GGA-PBEsol gives Sc3CoAg2 [Cmmm] (biaxial ε∥ = +2.4%, (001) plane) a near-Fermi-level density of states (DOS, window half-width ≈ 0.4 eV) of 0.793 states/eV per atom, a strain energy per atom of 7.787 meV atom⁻¹ and a mean in-plane stress σ∥ (positive = tensile) of 2.953 GPa.
MS-PBEl gives CuZnGaSe3 [Cm] a calculated VBM–CBM gap of 0.0 eV.
HSE gives Cs4Ag2PAs [Amm2] (biaxial ε∥ = +0.8%, (100) plane) a calculated smallest direct gap of 1.663 eV, a strain energy per atom of 0.415 meV atom⁻¹ and a mean in-plane stress σ∥ (positive = tensile) of 0.234 GPa.
GGA-PBEsol gives Co5Cu [P2/m] (-3% biaxial strain in the (010) plane) (remark: doubtful) a strain energy per atom of 26.03 meV atom⁻¹.
GGA-PBEsol predicts that Zr4CrFe3 [P4/mmm] (at the lattice parameters of Ti4CrFe3) has a near-Fermi-level density of states (DOS, window half-width ≈ 0.2 eV) of 0.736 states/eV per atom.
GGA-PBEsol predicts that LuSiNO2 [Imma] has a ΔHf of -2.4 eV/atom.
optPBE-vdW gives HgZnTe2 [Pm] (remark: doubtful: the gap is so narrow that the bands may be crossed or inverted) a calculated smallest direct gap of 0.036 eV.
GGA-PBEsol predicts that HfCuSi [P6_3/mmc] has a near-Fermi-level density of states (DOS, window half-width ≈ 0.2 eV) of 0.345 states/eV per atom.
r²SCAN gives Na2ScSbSe2S2 [P2/m] a ΔHf of -1.3 eV/atom.
rVV10 gives NbReS3Se [P3m1] a ΔHf of -0.6 eV/atom.
DFT-LDA gives NpOI [P4/nmm] (remark: doubtful) a calculated VBM–CBM gap of 0.0 eV.
GGA-PBEsol gives MnPbTeO6 [P312] (remark: not the ground state) an average electron effective mass of 0.75 m_0.
GGA-PBEsol predicts that Hf2Zr2CrN5 [Immm] (FM) has a net magnetization of 0.2 μ_B/atom.
BEEF-vdW predicts that RhCuIn3 [I4mm] has a near-Fermi-level density of states (DOS, window half-width ≈ 0.2 eV) of 0.434 states/eV per atom.
DFT-LDA predicts that MnFePt4Ga2 [P4/mmm] (remark: without LO-TO splitting) has a top zone-centre optical mode of 257 cm^-1.
r²SCAN gives RuCo3Ge3Si [R3] a near-Fermi-level density of states (DOS, window half-width ≈ 0.2 eV) of 0.454 states/eV per atom, a spin polarization around the Fermi energy of -32.34 % and a largest atomic spin magnetic moment of 0.872 μB.
GW (G0W0@r2SCAN) gives COS [R3m] (at 3 GPa) a calculated VBM–CBM gap of 7.8 eV.
HSE predicts that Zn2MnPN4 [Amm2] has a ΔHf of -0.4 eV/atom.
r²SCAN gives WTi2Mo2C5 [R3m] (biaxial ε∥ = -3.6%, (0001) plane) a V/N of 10 Å³ per atom.
vdW-DF3-opt1 predicts that Ta8Nb2Pt [C2/m] has a near-Fermi-level density of states (DOS, window half-width ≈ 0.4 eV) of 0.941 states/eV per atom.
GGA-PBEsol gives HfPtO4 [I4_1md] a compression modulus of 240 GPa.
HSE06+BSE gives CS2 [Cmce] (4 GPa) a binding energy Eb of the lowest-energy direct exciton of 0.782 eV.
HISS predicts that NbIr [Pnma] has a V/N of 16 Å³ per atom. Experimentally, NbIr (P4/mmm) has a volume of 15.67 Å³/atom (diffraction).
GGA-PBEsol gives Sc4TiCd5 [P4/mmm] (biaxial ε∥ = +0.5%, (110) plane) a net magnetization of 0.1 μ_B/atom.
SevenNet-0 (machine-learned potential) gives LaZn3O4 [Pm-3n] a ΔHf of -1.8 eV/atom.
GGA-PBEsol predicts that Li3NpO4 [Fmmm] has a compression modulus of 95 GPa.
rev-vdW-DF2 gives HfVBr6 [P-31m] (spins parallel) a V/N of 30 Å³ per atom.
HSE gives WO3 [R-3c] (at the lattice parameters of TeO3) a calculated VBM–CBM gap of 2.7 eV. Experiment gives unstrained WO3 (P21/c) a band gap of 2.7 eV (indirect).
r²SCAN gives Sc3Ir2Hg3 [P-62m] a ΔHf of -0.7 eV/atom.
r²SCAN predicts that Fe5Ni6Ge [Immm] has a calculated VBM–CBM gap of 0.0 eV.
HSEsol gives Mn9Cd3CN2 [P-3m1] a calculated VBM–CBM gap of 0.0 eV.
r2SCAN-L gives In2SbAs [P-6m2] (3 GPa) a calculated VBM–CBM gap of 0.0 eV. Measurements on InAs0.50Sb0.50 (alloy, zinc blende, F-43m) find a band gap of 0.11 eV (film, 5 K, magneto-infrared transmission).